DFT results

AlB2-type HfB2 [P6/mmm] | PBEsol | resistivity times mean free path, ρλ (along c) 22.86 10⁻¹⁶ Ω m²
TiPtS4 [P2/m, no. 10], lattice fixed to that of CrPtS4 | rev-vdW-DF2 | mean distance to the nearest neighbour 2.411 Å | mean distance from the Ti site to its 6 nearest neighbours 2.430 Å
AgCrSe2 [R3m], +1% biaxial strain in the (0001) plane | PBE | largest spin moment on one atom 2.854 μB | energy relative to the unstrained cell 1.158 meV/atom | mean in-plane stress, positive in tension 0.856 GPa [lab value: unstrained AgCrSe2 (R3m): ordered moment 2.7 μB (for Cr, neutron diffraction)]
DyY [P-6m2, no. 187], uniaxial strain ε = +2.4% along [0001] | LDA | lattice constant a 3.461 Å | lattice constant c 5.633 Å | density 7.146 g/cm³ | mean distance to the nearest neighbour 3.453 Å | shortest distance from Dy to its first shell of neighbours 3.453 Å | longest distance from Dy to its first shell of neighbours 3.461 Å
CaH12O6Cl2 [P321, no. 150] | LAK | mean electron mass 0.45 electron masses
BiLaO3 [R3c, no. 161] | PBE | computed smallest direct gap 3.351 eV
Mg2Pb4S5Se [P3m1] | PBE | mean electron mass 0.55 electron masses
cubic antiperovskite Ca3NP | PBE+D3 | volume 20.5 Å³ per atom [lab value: volume 21.16 Å³/atom (diffraction)]
Mg2GeSiN4 [Pc, no. 7], under 5 GPa pressure | PBEsol | volume 10.9 Å³ per atom
CoPd [R-3m, no. 166], uniaxial strain ε = +1.5% along [0001] | PET-OMat-S (machine-learned potential) | energy relative to the unstrained cell 2.432 meV/atom | uniaxial stress, positive in tension 3.842 GPa
cadmium telluride [P6422, no. 181], uniaxial strain ε = -1% along [0001] | Stillinger-Weber (force field) | volume 32.4 Å³ per atom [lab value: unstrained CdTe (F-43m): volume 34.01 Å³/atom (diffraction)]
Be3CaO4 [I-42m, no. 121] | PBEsol+U | volume 8.6 Å³ per atom
ordered Cd0.25Zn0.75Se [P-43m, no. 215] | Stillinger-Weber (force field) | shear modulus (Hill average) 30.60 GPa | Young's modulus (Hill average) 79.69 GPa | elastic constant C11 100.5 GPa | elastic constant C12 50.39 GPa | elastic constant C44 34.99 GPa
SrSc2HfO6 [R32, no. 155] | PBE0 | computed band gap 5.20 eV
L10 CoPt [P4/mmm] | r2SCAN | net moment 1.22 μB per atom [lab value: net moment 1.2 μB/atom]
W2Sn2S3Se5 [P3m1, no. 156], under 4 GPa pressure | PBE+D3(BJ) | volume 19.7 Å³ per atom